Calculated properties

r2SCAN run on monoclinic RuCo4Ni3 (space group C2/m) finished: ΔH_f = 0.1 eV atom⁻¹
PBE+U run on Sb6CrP2O16 (space group C2) finished: unit cell dimension a = 15.65 Å, cell parameter along the b axis = 5.396 Å, c-axis lattice parameter = 11.43 Å, β (conventional cell) = 132.8 °
optB88-vdW run on Hf3NbO8 (space group Cmmm) finished: theoretical E_gap = 0.0 eV
r2SCAN run on BaSrNi6 (space group R-3m), at 4 GPa finished: electronic DOS in a window of about ±0.2 eV centered on the Fermi energy = 0.808 states/eV per atom
rev-vdW-DF2 run on trigonal PtSn2Nb2S10 (space group P-3m1), at 4 GPa finished: electronic DOS in a window of about ±0.4 eV centered on the Fermi energy = 0.282 states/eV per atom
PBEsol run on rhombohedral Li2CaMgF6 (space group R3) (remark: without LO-TO splitting) finished: highest-frequency Γ mode without LO–TO splitting = 443 cm^-1
PBEsol run on tetragonal Pd2AuIn (space group P4_2/mmc) finished: theoretical E_gap = 0.0 eV
HLE17 run on 1T-NbS2 (space group P-3m1), at 1 GPa finished: electronic DOS in a window of about ±0.2 eV centered on the Fermi energy = 0.685 states/eV per atom, average v_F = 3.856 10⁵ m/s
r²SCAN+SOC run on rhombohedral Pd4Tl3 (space group R-3) finished: electronic DOS in a window of about ±0.4 eV centered on the Fermi energy = 0.365 states/eV per atom
PET-MAD-S 1.6 (machine-learned potential) run on tetragonal Y2RePt3Si4 (space group P-4m2), +4.5% biaxial strain in the (001) plane finished: strain energy per atom = 35.27 meV/atom, average in-plane stress (tensile positive) = 7.789 GPa
GLLB-SC run on rock-salt BaO, +3% shear strain between [001] and [110] (remark: doubtful) finished: directionally averaged hole effective mass (harmonic mean) = 1.104 mₑ
HSE06+D3 run on orthorhombic SbN2F5 (space group Immm) finished: theoretical E_gap = 6.3 eV
rSCAN run on hexagonal FeAs (space group P6_3/mmc) (remark: not the ground state) finished: theoretical E_gap = 0.0 eV; vs measured: FeAs (Pnma): band gap 0 eV (metallic, no gap)
MACE-MPA-0 (machine-learned potential) run on trigonal B6P3BiSb2 (space group P3m1) finished: bulk elastic modulus = 142 GPa
LDA run on trigonal ordered Hf0.5Ti1.5Sn (space group P3m1) (remark: doubtful: it includes the strain energy of another functional's geometry) finished: energy relative to the P-6m2 ordering = -41.79 meV/atom
LAK run on AgF, sheet finished: theoretical minimum direct band gap = 2.099 eV
optB88-vdW run on HfZr2TaSe8 (space group P2/m) finished: V/N = 25 Å³ per atom
r²SCAN+rVV10 run on BaPdSiGe2 (space group I4mm), +2.25% biaxial strain in the (001) plane finished: electronic DOS in a window of about ±0.2 eV centered on the Fermi energy = 0.378 states/eV per atom
PBEsol run on cubic BaSrCoVO6 (space group F-43m) finished: V/N = 11 Å³ per atom
PBEsol run on cubic MgAu2In (space group Fm-3m) finished: ΔH_f = -0.4 eV atom⁻¹
rev-vdW-DF2 run on hexagonal Pd2Al3 (space group P6_3/mmc) finished: ΔH_f = -0.6 eV atom⁻¹
PET-OMAD-S (machine-learned potential) run on orthorhombic RhPtCu2Al2 (space group Fmm2) finished: ΔH_f = -0.2 eV atom⁻¹
LAK run on Nb5Mn (space group Cmmm) finished: electronic DOS in a window of about ±0.2 eV centered on the Fermi energy = 0.927 states/eV per atom
r2SCAN run on tetragonal CuNi5Zn2 (space group I4/mmm), on the lattice of CuNi5Al2 finished: avg. NN distance r_NN = 2.487 Å, average distance from the Zn site to its 12 nearest neighbors = 2.502 Å